Simulation summary

compound  symmetry  system  functional  energy of formation [eV/atom]  experimental value
Sr2ZrNbO6  P4/mmm  started as P4mm  PBEsol  -3.11  -
monoclinic SnGe₂O₆  C2  -  PBEsol  -1.55  -
Sn2Se3S  -  sheet  PBE  -0.35  -
Ag2CuO3  C2/c  -  MACE-MPA-0 (machine-learned potential)  -0.39  -
monoclinic PtPdGeSi  Pm  -  PBEsol  -0.59  -
cubic GaS  Fm-3m  -  LDA  -0.58  GaS (P63/mmc): formation enthalpy = -210 kJ/mol (298 K, thermochemical tables)
Zr2TiMoN4  I-4m2  -  PET-OMAD-S (machine-learned potential)  -1.52  -
Cd3P2  Pn-3m  -  LDA  0.22  Cd3P2 (P42/nmc): formation enthalpy = -120 kJ/mol, or -0.24 eV/atom (298 K, thermochemical tables)